Ca5Bi2O2 [P4/mmm] / RS-DDH / onset of the high-absorption region (α ≥ 10/μm): 1.975 eV / 589 nm reflectivity: 29.09 % / n(589 nm): 3.223 / k (589 nm): 0.589 / n(193 nm): 1.275 / k (193 nm): 1.580
GaB₃N₄ [Imm2, #44], P = 8 GPa / rev-vdW-DF2 / V/N: 9.1 Å³ per atom
FePdSb [P4/nmm, #129], UUDD spin arrangement / HSE06 / theoretical E_gap: 0.00 eV
MgPbSSe [R3m, #160], ε = +2.4% along [0001], all other strain components zero / HSE06@PBE / theoretical smallest direct gap: 1.807 eV
TaW₂ [Cmmm, #65] / r2SCAN / formation enthalpy: -0.10 eV/atom
Zn₃HgSe₄ [Pmm2, #25] / SevenNet-l3i5 (machine-learned potential) / lowest zone-center optical phonon frequency (negative if imaginary): 32.65 1/cm
TiFe₆Ge₄Si₂ [P6/mmm, #191] / HSEsol (remark: doubtful: the run may have ended in a false, metastable or unconverged electronic or spin state) / density of states within about 0.4 eV of the Fermi energy: 0.331 states/eV per atom / maximum atom-resolved spin moment: 2.633 μ_B
Ag₂Cu₄Pt₃Sn₃ [P3m1, #156] / PET-OMat-S (machine-learned potential) / V/N: 16.7 Å³ per atom
SiSn [P3m1, #156], -2.25% equibiaxial strain in (0001), other strain components zero / HSE06 / theoretical smallest direct gap: 1.361 eV
C₆H₅ClN₂O₂ [Pc, #7] / rVV10 / minimum distance from O to its nearest neighbors: 1.256 Å / distance from O to its farthest first-shell neighbor: 1.275 Å
SiF4 [C2/c], +1% biaxial strain in the (001) plane / vdW-DF-C09 / V/N: 11.9 Å³ per atom; vs lab value: unstrained SiF4 (I-43m): volume 15.83 Å³/atom (diffraction)
Ta₃Cr₂ [I4/mmm, #139], +3.6% isotropic strain within the (001) plane / PET-OMat-S (machine-learned potential) / energy relative to the unstrained structure: 39.87 meV/atom / average in-plane normal stress (+ tensile, − compressive): 10.80 GPa
NpCuAsO [P4/nmm, #129] / PBEsol / V/N: 14.9 Å³ per atom
GaAl₂As₃ [P3m1, #156], +2.4% isotropic strain within the (0001) plane / HSE06 / cell parameter a: 4.109 Å / lattice constant c: 19.45 Å / ρ_calc: 4.069 g/cc / average nearest-neighbor distance: 2.462 Å / minimum distance from Al to its nearest neighbors: 2.459 Å / distance from Al to its farthest first-shell neighbor: 2.497 Å
Co₃Ni [P6̄m2, #187], +1% equibiaxial strain in (0001), other strain components zero / r2SCAN-L / theoretical E_gap: 0.00 eV
lithium hexafluoromolybdate(IV) [P312, #149], -1% isotropic strain within the (0001) plane / r2SCAN / strain along the (0001) plane normal: 1.645 %